Compound	Symmetry	System	experiment	Functional	Remark	Result
VLaCaO$_4$	Aem2	-	-	r²SCAN	-	largest spin moment on one atom 1.790 μB
chromium trichloride	-	nanosheet, +3% biaxial strain in its plane	-	PBEsol+U	-	largest spin moment on one atom 2.876 μB
CrVO4	I41md	-	CrVO4 (Cmcm): ordered moment = 2.1 μB (powder, for Cr, 4.2 K, low-resolution neutron diffraction)	revTPSS	-	largest spin moment on one atom 2.456 μB
Ni$_{21}$Sc$_2$B$_6$	Fm$\bar{3}$m	-	-	GGA-PBE	-	largest spin moment on one atom 0.000 μB
Rb4CdNi3F12	R-3m	-	-	PBE+U	-	largest spin moment on one atom 1.830 μB
chromous chloride	Pnn2	-	CrCl2 (Pnnm): ordered moment = 3.68 μB (for Cr, 4.2 K)	GGA-PBE	-	largest spin moment on one atom 3.578 μB
Ag$_2$ReCl$_6$	R$\bar{3}$	-2.4% biaxial strain in the (0001) plane	-	DFT-LDA	-	largest spin moment on one atom 2.284 μB
Bi2AlFeO6	R3, #146	under uniaxial strain of -1.5% in the [0001] direction	-	mBJ	not the ground state	largest spin moment on one atom 4.121 μB
NdOBr	Cmme	-	-	PBE0	-	largest spin moment on one atom 2.837 μB
Al$_2$YTiO$_6$	Imm2	-	-	AM05	-	largest spin moment on one atom 0.907 μB
Bi$_2$MnTe$_4$	R$\bar{3}$m	-	ordered moment = 4.04 μB (for Mn, 10 K, neutron powder diffraction)	TPSS	-	largest spin moment on one atom 4.268 μB
CoSrSiO$_4$	Pnma	-	-	PBE+U	-	largest spin moment on one atom 2.730 μB
CoCr$_2$TlO$_6$	C2/m	-	-	r²SCAN	-	largest spin moment on one atom 2.800 μB
V$_4$Mn$_3$CdO$_{12}$	C2/m	-	-	PBE+U	-	largest spin moment on one atom 4.530 μB
SnVOF5	C2/m	-	-	r²SCAN	-	largest spin moment on one atom 0.990 μB
ilmenite-type manganese metagermanate	R$\bar{3}$	-3.6% uniaxial strain along [0001]	unstrained MnGeO3 (R-3): ordered moment = 4.6 μB (for Mn, 4.2 K, time-of-flight neutron powder diffraction)	GGA-PBEsol	doubtful: differences from other cells or methods may come from unequal k-meshes, smearings or other settings	largest spin moment on one atom 3.937 μB
Cd$_3$Ni$_9$O$_{16}$	C2	-	-	r²SCAN	-	largest spin moment on one atom 1.630 μB
CoFeLi$_2$O$_4$	C2/m	-	-	DFT-LDA	-	largest spin moment on one atom 0.948 μB
CrAgP$_2$Se$_6$	-	nanosheet, +3.6% uniaxial strain in its plane, at right angles to a shortest lattice vector	-	HSE	-	largest spin moment on one atom 3.137 μB
Pd$_2$EuGe$_2$	P4/nmm	-	-	GGA-PBE	-	largest spin moment on one atom 6.488 μB
CoFe$_2$BiO$_6$	P2$_1$/c	-	-	r²SCAN	-	largest spin moment on one atom 3.930 μB
magnetite (ferroferric oxide)	Fd$\bar{3}$m	+2.4% biaxial strain in the (001) plane, other dimensions held	unstrained Fe3O4 (Fd-3m): ordered moment = 3.82 μB (single crystal, for Fe, 298 K, A (tetrahedral) site, 1.2% Ti, room temperature uncertain)	GGA-PBE	not the ground state	largest spin moment on one atom 3.942 μB; energy relative to the unstrained cell 10.34 meV/atom; mean in-plane stress, positive in tension 7.029 GPa
ferrous bromide	-	nanosheet, +2% biaxial strain in its plane	-	HSE	-	largest spin moment on one atom 3.627 μB
FeMg$_3$Si$_2$O$_8$	Pmc2$_1$	+2% biaxial strain in the (001) plane, other dimensions held	-	r²SCAN	-	largest spin moment on one atom 3.666 μB; energy relative to the unstrained cell 8.494 meV/atom; mean in-plane stress, positive in tension 6.702 GPa
Hf2Cr3N5	I4/mmm	-	-	GGA-PBEsol	not the ground state; doubtful	largest spin moment on one atom 2.054 μB
Co$_4$VTa	F$\bar{4}$3m	on the lattice of TaNbCo4	-	GGA-PBE	doubtful	largest spin moment on one atom 0.342 μB
Co$_3$Hf$_3$Ge$_2$Si	P$\bar{6}$	-	-	GGA-PBEsol	doubtful	largest spin moment on one atom 0.108 μB
IrSbFe2O6	Cmc2_1, orthorhombic	-	-	PBE+U	-	largest spin moment on one atom 3.730 μB
VMoO5	-	sheet, -1% uniaxial strain in its plane, at right angles to a shortest lattice vector	-	r²SCAN	doubtful	largest spin moment on one atom 0.630 μB
cobalt monoxide	I$\bar{4}$m2	-	CoO (Fm-3m): ordered moment = 3.8 μB (for Co, bulk)	SCAN	-	largest spin moment on one atom 2.482 μB
sodium cobalt oxide	Pmmn	-	-	GGA-PBE	doubtful	largest spin moment on one atom 0.626 μB
Ga$_3$Mn$_3$V$_2$	P6$_3$/mcm	-	-	GGA-PBE	-	largest spin moment on one atom 3.100 μB